formula; symmetry; system; method; remark; highest zone-center phonon frequency [cm⁻¹]; experiment
Ge2 Ir3 La1; P6/mmm, #191; +3% uniaxial strain along [1-100], other dimensions held; DFT-PBEsol; without LO-TO splitting; 260; -
Ge2 Si3 Sn1; P3m1, #156; -; PET-MAD-S 1.6 (machine-learned potential); without LO-TO splitting; 471; -
NiTi2; Fm-3m; -; PET-MAD-S 1.6 (machine-learned potential); without LO-TO splitting; 247; -
Co2 Cu3 Ni1; P4/mmm, #123; -; SevenNet-l3i5 (machine-learned potential); without LO-TO splitting; 323; -
Co2VSi; Fm-3m; on the lattice of Co2FeSi; DFT-PBE; without LO-TO splitting; 328; -
rocksalt gallium(III) arsenide; -; on the lattice of AlAs; GFN1-xTB (tight binding); without LO-TO splitting; 176; unstrained GaAs (F-43m): highest zone-centre phonon 268.2 cm⁻¹ (far-infrared ellipsometry)
Mo1 N3 Ta1 W1; R3, #146; +1.5% biaxial strain in the (0001) plane, other dimensions held; DFT (r2SCAN); without LO-TO splitting; 529; -
Ga3 Y1; Pm-3m, #221; -; PET-OMat-S (machine-learned potential); without LO-TO splitting; 193; -
Au8 Mg3 Pd1; P-4m2, #115; -; EAM (force field); without LO-TO splitting; 221; -
In2 Se1 Te1; -; freestanding sheet, +2% uniaxial strain in its plane, at right angles to a shortest lattice vector; SevenNet-l3i5 (machine-learned potential); without LO-TO splitting; 192; -
rutile stannic oxide; -; +3% biaxial strain in the (001) plane, other dimensions held; DFT (LDA); without LO-TO splitting; 682; unstrained SnO2 (rutile, P42/mnm): highest zone-centre phonon 776 cm⁻¹ (single crystal, B2g, Raman)
Al4AsSb3; P-4m2; -; PET-MAD-S 1.6 (machine-learned potential); without LO-TO splitting; 349; -
wurtzite cadmium telluride; P63mc, #186; -; DFT (r2SCAN); without LO-TO splitting; 143; CdTe (F-43m): highest zone-centre phonon 141 cm⁻¹ (Raman scattering)
Hf2 S2 Se4 Zr1; -; freestanding sheet, +0.75% uniaxial strain in its plane, at right angles to a shortest lattice vector; DFT (r2SCAN); without LO-TO splitting; 302; -
Al2 Ba1 O6 Ti1; P4/mmm, #123; -; rigid-ion Morse (force field); without LO-TO splitting; 856; -
Al2 P1 Sb1; R3m, #160; -; PBE+D3(BJ); without LO-TO splitting; 420; -